{"formula": "Ga4AlSb5", "sg": "Cm", "xc": "PBE", "unit cell dimension a [Å]": 7.620, "unit-cell edge length b [Å]": 4.400, "cell parameter along the c axis [Å]": 18.11}
{"formula": "In4GaPAs4", "sg": "I-4m2", "case": "(100) surface, 8.4 Å film", "xc": "revTPSS", "electron affinity [eV]": 3.91}
{"formula": "orthorhombic AlGa2N3", "sg": "Immm, orthorhombic", "case": "(010) surface, d_slab = 4.2 Å", "xc": "PBE0@PBE", "computed band gap [eV]": 3.16, "observed": "AlGa2N3 (alloy, P63mc): band gap = 4.09 eV (film, photoluminescence peak)"}
{"formula": "2H AlCu3 martensite", "case": "neutral Cu antisite on the Al site, 32-atom cell, Al-rich growth conditions", "xc": "LDA", "remark": "doubtful: it includes the strain energy of another functional's geometry", "formation energy E_f [eV]": 1.23}
{"formula": "hcp Zn", "sg": "P63/mmc", "case": "(0001) surface, 11.6 Å film", "xc": "PBEsol", "E_surf [J m⁻²]": 0.49, "observed": "surface energy = 0.575 J/m² (hcp, single crystal, (0001) face, cleavage)"}
{"formula": "orthorhombic ZnCu2", "sg": "Cmcm, orthorhombic", "xc": "revPBE+D3(BJ)", "density of states within about 0.2 eV of the Fermi energy [states/eV per atom]": 0.258}
{"formula": "hexagonal niobium diboride", "case": "Mo-on-Nb substitution, site fraction 1/8", "xc": "AM05", "energy of substitution [eV]": 1.32}
{"formula": "orthorhombic GaIn3P2Sb2", "sg": "Fmm2, orthorhombic", "xc": "vdW-DF2", "remark": "doubtful: it includes the strain energy of another functional's geometry", "Ga2PSb–In2PSb mixing energy (P-4m2 endmembers as reference) [meV atom⁻¹]": 7.600}
{"formula": "monoclinic Sn2SSe3", "sg": "Cm, monoclinic", "case": "two-dimensional structure, N = 3 layers", "xc": "HSE06@PBE", "remark": "doubtful", "electron affinity [eV]": 4.97}
{"formula": "rhombohedral Sn2Au7RbCs3", "sg": "R3m, rhombohedral", "xc": "r²SCAN", "heat of formation [eV atom⁻¹]": -0.42}
{"formula": "titanium dioxide", "case": "film with its surfaces parallel to the (001) planes, ~14 Å thick, outermost O replaced by Se", "xc": "SCAN", "electron affinity [eV]": 5.06}
{"formula": "tetragonal AgTi2", "sg": "I4/mmm, tetragonal", "case": "(001) surface, d_slab = 6.0 Å", "xc": "LDA", "density of states within about 0.2 eV of the Fermi energy [states/eV per atom]": 2.094}